Co₂NiAg (P3m1, No. 156); DFT (PBEsol); atomic volume 12.1 Å³/atom
B2 NiZn, -2.4% axial strain in the [001] direction; MACE-MPA-0 (machine-learned potential); atomic volume 12.1 Å³/atom [measured: unstrained NiZn (Pm-3m): volume 12.30 Å³/atom (diffraction)]
Sn2GeSeTe2 (P-3m1); optB88-vdW; second-order elastic constant C33 68.45 GPa; second-order elastic constant C44 43.36 GPa; Poisson's ratio (Voigt–Reuss–Hill average) 0.219; longitudinal wave velocity of the polycrystalline aggregate 3.762 km s⁻¹; polycrystalline transverse sound velocity 2.257 km s⁻¹; θ_D from elastic constants 237.8 K
AgCuHgI₄ (P222, No. 16); PBE+D3; E_f -0.45 eV/atom
NiZnPCl, isolated sheet; DFT (PBE); calculated electronic band gap 0.00 eV
Li₄Tl₃GaSe₈ (R3m, No. 160); DFT (PBE); E_f -0.64 eV/atom
ordered Mg₀.₅Cd₀.₅PbO₂ (I4mm, No. 107), -0.8% isotropic strain within the (001) plane; rVV10 (remark: doubtful: the gap is so narrow that the bands may be inverted); electron band mass 0.31 m_e
Ba₃ZrTi₂Se₉ (P4mm, No. 99); SevenNet-l3i5 (machine-learned potential) (remark: without LO-TO splitting); ω_max(Γ) 301 cm-1
wurtzite MgTe (P6₃mc, No. 186), +2.4% isotropic strain within the (0001) plane; DFT (PBE); ΔE vs. the undeformed cell 6.815 meV atom⁻¹; average in-plane stress (tensile positive) 1.361 GPa
TaNbMo₃ (Cm, No. 8), -1% axial strain in the [010] direction; DFT (PBEsol); a-axis length 10.09 Å; b-axis lattice constant 3.145 Å; c-axis lattice parameter 7.116 Å; crystallographic density D_x 11.61 g cm⁻³; mean nearest-neighbour (NN) spacing 2.729 Å; shortest Ta nearest-neighbour distance 2.747 Å
La₂FeAlO₆ (Fm3̄m, No. 225); SCAN; density of states within about 0.2 eV of the Fermi energy 0.470 states/eV per atom; spin polarisation in the vicinity of the Fermi level -100 %; highest spin moment of any atom 0.851 μ_B
In₂Al₃NP₄ (R3m, No. 160), at p = 6 GPa; DFT (r2SCAN) (remark: doubtful: so small a gap may close between the k-points); calculated electronic band gap 0.03 eV
ordered W₀.₅Mo₀.₅SeTe (P3m1, No. 156); optB88-vdW; softest optical mode frequency at q = 0 (negative if unstable) 19.54 cm-1
As₂Se₃ (C2/m, No. 12), +2% isotropic strain within the (100) plane; PET-OMat-S+D3(BJ) (machine-learned potential); ΔE vs. the undeformed cell 5.197 meV atom⁻¹; average in-plane stress (tensile positive) 1.732 GPa
CoBC (P6̄m2, No. 187); DFT (PBE); magnetic moment 0.56 μ_B/atom
Fe₄CSi₃ (R3, No. 146); MACE-MPA-0 (machine-learned potential); B_0 165 GPa
KSrTiBiO₆ (F4̄3m, No. 216); SevenNet-0 (machine-learned potential); E_f -2.11 eV/atom
cubic BaPbO3 (Pm-3m); SevenNet-0 (machine-learned potential); atomic volume 16.6 Å³/atom [measured: BaPbO3 (C2/m): volume 15.47 Å³/atom (diffraction)]
Pt₂NiZn (C2/m, No. 12); DFT (LDA); calculated electronic band gap 0.00 eV
MoSTe, isolated sheet; DFT (PBE) (remark: doubtful); EA 3.37 eV
CdSn₂CuO₄ (Pmm2, No. 25), at p = 6 GPa; PBE+D3(BJ); atomic volume 14.1 Å³/atom
HfWO₅ (Pmn2₁, No. 31); DFT (PBEsol) (remark: doubtful); harmonic average of the effective mass of holes over crystal directions 1.670 m_e
Ti₄NbN₅ (R3̄m, No. 166), +3% axial strain in the [0001] direction; DFT (LDA); average transverse strain -0.843 %
WS2, sheet; DFT (PBE); IP 5.71 eV
ordered ZnS₀.₅Se₀.₂₅Te₀.₂₅ (P1, No. 1), P1-ordered, unlike-pair fraction 58%; HSE03 (remark: doubtful: it includes the strain energy of another functional's geometry); relative energy vs. Cm ordering 5.944 meV atom⁻¹
ScTaFe₄ (P6₃mc, No. 186); DFT (PBE); magnetic moment 0.98 μ_B/atom
ordered Hf₀.₅Ti₀.₅Si (P2₁/m, No. 11), +1.6% isotropic strain within the (001) plane; DFT (PBEsol); density of states within about 0.2 eV of the Fermi energy 0.277 states/eV per atom; ΔE vs. the undeformed cell 6.906 meV atom⁻¹; average in-plane stress (tensile positive) 4.440 GPa
ordered Ga₀.₇₅Al₀.₂₅Sb (Pmm2, No. 25), +1.5% axial strain in the [010] direction; DFT (LDA) (remark: doubtful: the gap is so narrow that the bands may be crossed or inverted); calculated electronic band gap 0.11 eV
YInAlN₃ (P4mm, No. 99); DFT (PBEsol); atomic volume 12.1 Å³/atom
NiW (R-3m); DFT (PBE); atomic volume 13.9 Å³/atom
Mg₂HfGeO₆ (R3, No. 146); DFT (PBE); electron band mass 0.43 m_e
ordered Cd₀.₂₅Hg₀.₂₅Zn₀.₅Se (P3m1, No. 156), +2% isotropic strain within the (0001) plane; DFT (PBEsol); a-axis length 4.218 Å; c-axis lattice parameter 13.53 Å; crystallographic density D_x 6.051 g cm⁻³; mean nearest-neighbour (NN) spacing 2.527 Å; shortest Cd nearest-neighbour distance 2.616 Å; maximum distance from Cd to its first-shell neighbors 2.629 Å